DFT results

crystal, symmetry, case, method, remark, result, expt.
hexagonal delafossite CuYO₂, -, biaxially strained by -4.5% in the (0001) plane, evGW0@r2SCAN, -, theoretical Eg^dir 4.331 eV; median of the optical transition energies 8.920 eV, -
monoclinic C₂₂H₁₂S₂, No. 4, under +4.5% shear between [010] and [100], r2SCAN+D3(BJ), doubtful: this method may have relaxed the cell to another structure than the given one, theoretical Eg^dir 1.753 eV, -
CdCl2, R-3m, -, HSE06, -, theoretical Eg^dir 4.998 eV, "band gap = 6.4 eV (single crystal, near-normal-incidence reflectance)"
triclinic Ba₄Si₂N₄Br₂ICl, No. 1, -, B3LYP, -, theoretical Eg^dir 4.189 eV, -
trigonal cadmium mercury zinc selenide CdHg₃Zn₄Se₈, No. 156, biaxially strained by -1.6% in the (101̄0) plane, HSE06, -, theoretical Eg^dir 0.703 eV; elastic strain energy 3.779 meV per atom; direction-averaged in-plane stress σip (positive for tension) -1.446 GPa, -
rocksaline WMgN₂, -, -, MN12-SX, -, theoretical Eg^dir 2.556 eV, -
Pb7SnSe8, Fm-3m, +1% biaxial strain in the (001) plane, LDA, doubtful: the gap is so narrow that the bands may be crossed or inverted, theoretical Eg^dir 0.036 eV, -
monoclinic Bi₂ScSeS₃Cl, No. 8, biaxially strained by +1.5% in the (001) plane, AM05, -, theoretical Eg^dir 1.907 eV, -
rhombohedral magnesium lead zinc telluride Mg₂PbZn₂Te₅, No. 160, -, r2SCAN0, -, theoretical Eg^dir 2.782 eV, -
tetragonal copper aluminum indium selenide CuAl₃In₂Se₈, No. 81, -, evGW0@r2SCAN, -, theoretical Eg^dir 1.587 eV; median of the optical transition energies 6.176 eV, -
Pb5TaSb3O15, P3m1, -, TPSSh, -, theoretical Eg^dir 2.461 eV, -
monoclinic C₇H₃F₂N, No. 11, external pressure of 3 GPa, DSH, -, theoretical Eg^dir 5.822 eV, -
rhombohedral lead zinc sulfide Pb₂Zn₃S₅, No. 160, external pressure of 4.5 GPa, HSE06, -, theoretical Eg^dir 1.623 eV, -
rhombohedral Co₂LiIO₆, No. 146, biaxially strained by +1.5% in the (101̄0) plane, BEEF-vdW, -, theoretical Eg^dir 0.559 eV, -
Tl3AsO4, P-43n, -, r2SCAN, -, theoretical Eg^dir 1.884 eV, -
monoclinic lithium magnesium tin sulfide Li₂MgSnS₄, No. 7, -, HSE06@PBE, -, theoretical Eg^dir 3.607 eV, -